Calculated properties

Formula	Symmetry	Case	Functional	Remark	Result	experimental value
AsGa2AlN4	P-42m	-	PET-OMat-S (machine-learned potential)	without LO-TO splitting	top optical phonon 616 cm⁻¹	-
tetragonal ordered Sn0.1Si0.4Ge0.5	I-4m2, No. 119	-2.4% equibiaxial strain in (001)	GGA-PBEsol	-	volume 22.1 Å³ per atom	-
α-PbO2-type GeO2	Pbcn, No. 60	-	GGA-PBEsol	-	energy of formation -1.61 eV per atom	GeO2 (P3121): formation enthalpy -550 kJ/mol (298 K, thermochemical tables)
Ga4Te2SeS	P3m1	-	MACE-MPA-0+D3(BJ) (machine-learned potential)	without LO-TO splitting	top optical phonon 285 cm⁻¹	-
rhombohedral BiSbSeTe2	R3m, No. 160	-	r²SCAN+rVV10	-	calculated band gap 0.34 eV	-
tetragonal Ti2SrBaO6	P4/mmm, No. 123	-	GGA-PBEsol	-	bulk modulus 182 GPa	-
MoO3	Cmcm	-	rev-vdW-DF2	-	volume 12.7 Å³ per atom	MoO3 (Pnma): volume 12.69 Å³/atom (diffraction)
t-HfO2	-	-	GGA-PBEsol	doubtful: it includes the strain energy of another functional's geometry	energy relative to the fluorite structure -22.41 meV/atom	-
orthorhombic ordered NiGe0.5Si0.5	Pmn21, No. 31	-	MS2	-	density of states within about 0.2 eV of the Fermi level 0.276 states/eV per atom	-
monoclinic Al6N5P	Cm, No. 8	(001) plane strained biaxially by -3%, remaining dimensions unchanged	r²SCAN	doubtful	hole mass (harmonic mean over directions) 0.369 m_e	-
RbGeBrI2	Cm	+3.6% uniaxial strain along [001]	GGA-PBEsol	-	longest distance from Rb to its first shell of neighbours 4.164 Å; mean transverse strain -0.251 %	-
cubic HgF2	Fm-3m, No. 225	-	DFT-LDA	doubtful	static permittivity 10.5	-
hexagonal Hg9Co2K	P6/mmm, No. 191	+2% uniaxial deformation along [1-100]	GGA-PBE	-	mean transverse strain -0.786 %	-
monoclinic NbAlLu4O10	Cc, No. 9	+4.5% equibiaxial strain in (001)	GGA-PBE	-	lattice constant a 15.53 Å; lattice constant b 7.162 Å; lattice constant c 10.55 Å; density 6.582 g/cm³; mean distance to the nearest neighbour 1.944 Å; shortest distance from Al to its first shell of neighbours 1.787 Å	-
TaVSe5	Pm	at 4 GPa	GGA-PBE	-	volume 23.0 Å³ per atom	-
GeSiN2O	Cc	-1% uniaxial strain along [010]	BLYP	-	calculated smallest direct gap 3.445 eV	-
NaGdO2	I41/amd	+3% biaxial strain in the (001) plane, other dimensions held	LDA+U	-	net moment 1.75 μB per atom	-
cubic ordered BeSe0.25S0.75	P-43m, No. 215	-	revPBE+D3(BJ)	-	hole mass (harmonic mean over directions) 0.426 m_e	-
monoclinic Al2GaIn2P5	Cm, No. 8	-	GGA-PBE	-	lattice constant a 13.31 Å; lattice constant b 4.011 Å; lattice constant c 9.852 Å; density 3.683 g/cm³; mean distance to the nearest neighbour 2.421 Å; β of the conventional cell 119.4 °	-
tetragonal Al3PAs2	I-4m2, No. 119	+1.5% uniaxial deformation along [100]	DFT-LDA	-	lattice constant c 16.57 Å; density 3.320 g/cm³; mean distance to the nearest neighbour 2.408 Å; shortest distance from Al to its first shell of neighbours 2.378 Å; longest distance from Al to its first shell of neighbours 2.444 Å; mean transverse strain -0.402 %	-
Ge2In2O5	P-3m1	-	r²SCAN+rVV10	-	mean electron mass 0.21 electron masses	-
orthorhombic TiMnAgO4	Pnma, No. 62	-	PBE+U	-	largest spin moment on one atom 3.930 μB	-
orthorhombic Ti2CaSrO6	Cmcm, No. 63	-1% equibiaxial strain in (001)	rigid-ion Morse (force field)	-	energy relative to the unstrained cell 2.005 meV/atom; mean in-plane stress, positive in tension -2.768 GPa	-
2H-SiC	P63mc	-2% uniaxial strain along [1-100]	GGA-PBE	-	lowest optical phonon at the zone centre (negative if imaginary) 254.9 cm⁻¹; mean electronic relative permittivity 7.057	unstrained SiC (P63mc): electronic permittivity 6.84 (along c, long-wavelength limit of Cauchy fit to measured indices)
cubic FeBa2TeO6	Fm-3m, No. 225	-	GGA-PBEsol	-	volume 13.6 Å³ per atom	-
rhombohedral HfNiO3	R3c, No. 161	cell parameters taken from NiTiO3	revPBE	-	net moment 0.00 μB per atom	-
TiSiC2	P3m1	-2.4% biaxial strain in the (0001) plane	HSE	-	calculated band gap 1.46 eV	-
trigonal SnSeTe	P3m1, No. 156	cell parameters taken from ZrSeTe	PBE+D3(BJ)	-	density of states within about 0.2 eV of the Fermi level 0.435 states/eV per atom; mean Fermi velocity 6.141 10⁵ m/s; shear modulus (Hill average) 14.51 GPa; Young's modulus (Hill average) 38.91 GPa; elastic constant C11 75.23 GPa; elastic constant C12 33.93 GPa	-
rocksalt InN	Fm-3m, No. 225	+1.6% uniaxial deformation along [001]	rSCAN	-	volume 12.7 Å³ per atom	unstrained InN (P63mc): volume 15.39 Å³/atom (diffraction)
GeSi3C3Sn	P3m1	-	GFN1-xTB (tight binding)	-	density of states within about 0.4 eV of the Fermi level 0.110 states/eV per atom	-
Ba2SrZr2SnO9	P3m1	-	GGA-PBE	-	volume 14.8 Å³ per atom	-
YGaN2	P-4m2	-	GGA-PBE	-	lattice constant a 3.500 Å; lattice constant c 4.882 Å; density 5.182 g/cm³; mean distance to the nearest neighbour 2.091 Å; shortest distance from Ga to its first shell of neighbours 2.044 Å; longest distance from Ga to its first shell of neighbours 2.044 Å	-